Simulation summary

Task: estimate the r2SCAN meta-GGA result for MgTi2Au (Pm).
Answer: E_f -0.35 eV/atom

Task: estimate the r2SCAN meta-GGA result for Cd2SnGeP4 (I-4).
Answer: rigidity modulus 35 GPa and Young's modulus E 89 GPa

Task: estimate the r2SCAN meta-GGA result for R-Nb2O5 (C2/m).
Answer: rigidity modulus 55 GPa and Young's modulus E 148 GPa
In experiments on Nb2O5 (P2/m), the shear modulus is 58.5 GPa (polycrystal, 295 K, sonic resonance) and the Young's modulus is 154.5 GPa (polycrystal, 295 K, sonic resonance).

Q: What does r2SCAN+rVV10 give for Pt3SrSe4 (Pm-3n)?
A: The average volume per atom is 21.4 Å^3/atom.

Task: estimate the r2SCAN+rVV10 result for TiCu2S3 (Pmmn) (spin-unpolarized).
Answer: average volume per atom 18.9 Å^3/atom

Q: What does r2SCAN meta-GGA give for TmFePd6 (P4/mmm)?
A: The E_f is -0.54 eV/atom.

Task: estimate the r2SCAN+U result for Tc2MnCaO6 (P4_2/nmc).
Answer: total magnetic moment per atom 0.00 μB per atom

Q: What does r2SCAN meta-GGA give for Al5CuCoFe3 (Pm) (remark: the magnetic order is undecided)?
A: The maximum local magnetic moment is 2.27 μB, the magnetization is 0.05 T, the Fermi-level spin polarization magnitude is 6 % and the energy of the lowest non-ferromagnetic order relative to the ferromagnetic state is -58 meV per magnetic atom.

Task: estimate the r2SCAN meta-GGA result for Ta3Si (I-4).
Answer: rigidity modulus 91 GPa and Young's modulus E 240 GPa

Q: What does r2SCAN meta-GGA give for Ga5Ge2Bi (Cm)?
A: The total magnetic moment per atom is 0.00 μB per atom.

Q: What does r2SCAN+U give for FeCoNiCuO4 (P2_1/m)?
A: The maximum local magnetic moment is 3.99 μB, the magnetization is 0.28 T and the energy of the lowest non-ferromagnetic order relative to the ferromagnetic state is -59 meV per magnetic atom.

Q: What does r2SCAN meta-GGA give for BaGeO6S (P-1)?
A: The total magnetic moment per atom is 0.00 μB per atom.